Formula & Symmetry & Case & Theory & Remark & Result & observed \\
\hline
antifluorite magnesium stannide & Fm$\bar{3}$m & - & r²SCAN & - & melting temperature T$_{m}$ 1137 K & melting point 1051 K \\
orthorhombic HfTaSi$_{2}$ & Pmmm & - & PBE+SOC & - & DOS near E$_{F}$ (about ±0.2 eV) 0.502 states/eV per atom; mean Fermi velocity ⟨v$_{F}$⟩ 5.738 10⁵ m/s & - \\
hexagonal lithium scandate & P6$_{3}$/mmc & - & LDA & - & lowest zone-center optical phonon frequency (negative if imaginary) -134.3 cm-1; average high-frequency dielectric constant 3.786 & - \\
orthorhombic Sr$_{3}$Ti$_{2}$CrO$_{9}$ & Cmmm & - & PBE+U & - & volume per atom 12.1 Å³ per atom & - \\
trigonal In$_{2}$NP & P$\bar{3}$m1 & - & r²SCAN & - & volume per atom 16.8 Å³ per atom & - \\
AuBe & P213 & - & PET-OMat-S (machine-learned potential) & - & Voigt–Reuss–Hill shear modulus 59.57 GPa; Young's modulus (Voigt–Reuss–Hill average) 157.1 GPa; single-crystal elastic constant C11 227.9 GPa; single-crystal elastic constant C12 102.0 GPa; single-crystal elastic constant C44 57.43 GPa & - \\
monoclinic TaNb$_{3}$AsP$_{3}$ & Cm & +3% biaxial strain in the (001) plane, other dimensions held & GGA-PBEsol & doubtful & DOS near E$_{F}$ (about ±0.2 eV) 0.157 states/eV per atom & - \\
Li2TaSbO6 & R3 & - & MACE-MPA-0 (machine-learned potential) & - & single-crystal elastic constant C44 109.5 GPa; isotropic Poisson ratio (VRH) 0.199; polycrystalline longitudinal elastic wave velocity v$_{l}$ 6.252 km s⁻¹; polycrystalline transverse sound velocity 3.834 km s⁻¹; Debye temperature derived from elastic moduli 569.3 K & - \\
Sr3TiRu2O9 & Cmmm & - & SevenNet-0 (machine-learned potential) & without LO-TO splitting & ω$_{max}$(Γ) 693 cm-1 & - \\
trigonal NbSi$_{2}$CGe$_{2}$ & P3m1 & - & GGA-PBEsol & - & formation energy per atom 0.21 eV atom⁻¹ & - \\
SnGe6C & P3m1 & +3% uniaxial strain along [0001] & r²SCAN & - & lattice constant a 3.881 Å; unit-cell parameter c 13.24 Å; ρ 5.447 g/cm^3; average nearest-neighbor distance 2.313 Å; smallest first-neighbour distance of germanium 2.023 Å; longest Ge–neighbour distance in the first coordination sphere 2.738 Å & - \\
orthorhombic CuCrTiTe$_{4}$ & Ima2 & - & GGA-PBEsol & - & formation energy per atom -0.34 eV atom⁻¹ & - \\